Computed values

Compound & Symmetry & Functional & Result & experiment \\
\hline
GaF3 & R-3c & HSE06+D3 & cell parameter a 4.964 angstrom; c-axis length 13.092 angstrom & a = 5.012, c = 12.99 Å (293 K, diffraction) \\
CsCl-type caesium bromide & - & BEEF-vdW & C33 25.2 GPa; C44 4.2 GPa; C66 4.2 GPa & C44 7.5 GPa (CsCl type, single crystal, 298 K) \\